First-principles data

Compound & Symmetry & System & Theory & Remark & Result & lab value \\
\hline
HP3-SiS$_2$ & - & biaxial ε$_∥$ = +1.6%, (001) plane & GGA-PBE & without LO-TO splitting & highest phonon wavenumber at q = 0 (without LO–TO splitting) 525 cm⁻¹ & unstrained SiS2 (bulk chain structure of edge-sharing tetrahedra, Ibam): highest zone-centre phonon 630 cm⁻¹ (Raman) \\
SrMnSiO$_4$ & P2$_1$2$_1$2$_1$ & - & PBE+U & - & magnetization M 0.00 Bohr magnetons per atom & - \\
In$_4$SbP$_3$ & P$\bar{4}$3m & - & PET-OMat-S (machine-learned potential) & - & lowest zone-center optical phonon frequency (negative if imaginary) 55.76 cm⁻¹ & - \\
MnSnN$_2$ & C2/m & biaxial ε$_∥$ = +1.6%, (010) plane & GGA-PBE & - & longest N bond length in the first coordination shell 2.343 Å; ε$_⊥$ (normal to the (010) plane) -0.919 % & - \\
Y2Sc2InN5 & Cm & - & GGA-PBEsol & - & enthalpy of formation -1.51 eV per atom & - \\
PbSc$_2$B$_2$O$_7$ & R32 & - & LDA & - & mean atomic volume 16.2 Å³ per atom & - \\
Al4O5 & Cmcm & - & GGA-PBE & doubtful: it includes the strain energy of another functional's geometry & enthalpy of formation -2.53 eV per atom & - \\
InCr$_2$FeO$_4$I$_4$ & - & two-dimensional (2D) nanosheet & GGA-PBE & not the ground state; doubtful & work function φ 5.07 eV & - \\
wurtzite AlP & - & - & GGA-PBEsol & - & mass per unit volume 2.343 g cm⁻³; ⟨d$_{NN}$⟩ 2.369 Å; lattice parameter a 3.866 Å; unit cell dimension c 6.346 Å; average distance from the P site to its 4 nearest neighbors 2.372 Å & AlP (zincblende, F-43m): density 2.38 g/cm³ \\
AlSc$_3$O$_6$ & R3 & - & GGA-PBE & - & mean atomic volume 11.0 Å³ per atom & - \\
β-Si$_3$N$_4$ & - & biaxial ε$_∥$ = -1.6%, (0001) plane & GGA-PBEsol & - & static relative permittivity 8.2 & unstrained Si3N4 (P63/m): static permittivity 7.9 (ceramic, hot-pressed, at 10 GHz) \\
K$_3$NaCr$_2$O$_8$ & P$\bar{3}$m1 & - & PBE+D2 & - & calculated VBM–CBM gap 2.93 eV & - \\